Calculated properties

Calculations on a neutral vacancy on the O sublattice (VO) (site 2 of 4) in CuInW<sub>2</sub>O<sub>8</sub> (P2) (24-atom cell) with DFT (LDA) yield a theoretical widest gap in the density of states around E<sub>F</sub> of 0.479 eV and a theoretical gap between the highest occupied and lowest unoccupied levels of 0.479 eV.

Calculations on Ti<sub>5</sub>Nb<sub>4</sub> (Fmmm) with PET-MAD-S 1.6 (machine-learned potential) (remark: doubtful: it relaxed to a cell whose proportions differ from the given one's by over 8%) yield a cell volume per atom of 17.7 Å^3/atom.

With AM05, we obtain for CsK3Au4 (Im-3m) a VRH shear modulus G of 8.76 GPa, an isotropic Young's modulus in the Voigt–Reuss–Hill (VRH) scheme of 21.98 GPa, a maximum zone-centre vibrational frequency of the computational cell of 122.9 cm-1, an E<sub>mix</sub> (ref. CsAu and KAu, both Pm-3m) of 19.80 meV atom⁻¹, a Voigt-Reuss-Hill Poisson ratio ν<sub>VRH</sub> of 0.254 and an aggregate compressional wave velocity V<sub>P</sub> of 1.976 km/s.

Calculations on KTl2TaSe4 (I-42m) with TPSS yield a heat of formation of -0.78 eV atom⁻¹.

With DFT-r2SCAN, we obtain for a neutral H interstitial defect (H<sub>i</sub>) in Ti<sub>2</sub>TaAl<sub>9</sub> (Fmmm) (36-atom cell) a N(E) within ~0.4 eV of E<sub>F</sub> of 0.295 states/eV per atom.

With rev-vdW-DF2, we obtain for the (100) face of SrAuZnSi<sub>2</sub> (I-4m2) (4.3 Å film) a workfunction of 3.78 eV.

Calculations on VMoO<sub>5</sub> (vanadyl molybdate) (P4/n) with DFT-r2SCAN yield a N(E) within ~0.4 eV of E<sub>F</sub> of 0.088 states/eV per atom, a spin polarisation near the Fermi level of 44.05 % and a maximum atom-resolved spin moment of 0.896 μB. Measurements on it find an ordered moment of 0.41 μB (for V, 2 K, neutron powder diffraction).

With MACE-MPA-0 (machine-learned potential), we obtain for the (101) face of Ni<sub>4</sub>Zn (I4/m) (8.9 Å film) a surface formation energy of 2.52 J m⁻².